Computed values

InCuGa2O4 [P-6m2]
functional: SevenNet-l3i5+D3(BJ) (machine-learned potential)
elastic stiffness coefficient c44: 20.30 GPa
Voigt-Reuss-Hill Poisson ratio ν_VRH: 0.315
longitudinal sound velocity vl (polycrystalline): 5.363 km/s
polycrystalline transverse sound velocity: 2.788 km/s
elastic Debye temperature θD: 405.7 K

YZn [Pm-3m], on the lattice of YCu
functional: GGA-PBE
elastic stiffness coefficient c44: 51.47 GPa
Voigt-Reuss-Hill Poisson ratio ν_VRH: 0.303
longitudinal sound velocity vl (polycrystalline): 4.649 km/s
polycrystalline transverse sound velocity: 2.469 km/s
elastic Debye temperature θD: 296.8 K
experimental value: unstrained YZn (Pm-3m): C44 = 47.3 GPa (single crystal, single-crystal measurement), Debye temperature = 306.8 K (single crystal, from elastic constants, single-crystal elastic constants)

CuAu-ordered GaInP2 [P-4m2]
functional: GFN1-xTB (tight binding)
elastic stiffness coefficient c44: 42.40 GPa
Voigt-Reuss-Hill Poisson ratio ν_VRH: 0.299
HV (empirical estimate): 5.035 GPa
longitudinal sound velocity vl (polycrystalline): 5.233 km/s
polycrystalline transverse sound velocity: 2.800 km/s
elastic Debye temperature θD: 322.5 K

Na [Im-3m]
functional: PBE+D3(BJ)
elastic stiffness coefficient c44: 7.16 GPa
Voigt-Reuss-Hill Poisson ratio ν_VRH: 0.330
experimental value: C44 = 4.3 GPa, Poisson's ratio = 0.342 (bcc)